DFT results

compound; space group; case; theory; result; measured
2H-MoS2; P63/mmc; (0001) surface; r2SCAN+rVV10; "electron affinity χ from a semilocal functional 4.47 eV; ionization energy (IE) calculated with a semilocal XC functional 5.48 eV"; "MoS2 (2H monolayer, P63/mmc): ionisation energy 6.02 eV (monolayer, UPS); MoS2 (P63/mmc): electron affinity 4 eV"
Bi2(SeO3)2(SeO4); C2/c; (100) surface; r2SCAN; surface energy σ 0.38 J/m²; -
TiP2S6; Fdd2; (110) surface; r2SCAN+rVV10; surface energy σ 0.25 J/m²; -
Ba3YB9O18; P63/m; -; r2SCAN; "shear elastic modulus 31 GPa; E-modulus 78 GPa"; -
AgZn2O(BO3); P21/c; -; r2SCAN+rVV10; V/N 13.6 Å³/atom; -
barium tetratitanate (BaTi4O9); Pmmn; -; PBEsol ΔSCF, scaled to measurement; estimated lowest 4f→5d absorption energy of Ce³⁺ 3.71 eV; -
sulfur tetrafluoride (SF4); P212121; -; r2SCAN+rVV10; lattice energy 45.2 kJ mol⁻¹; -
Sr23PtNb4O32; Pm; -; r2SCAN; net spin moment 0.03 μ_B/atom; -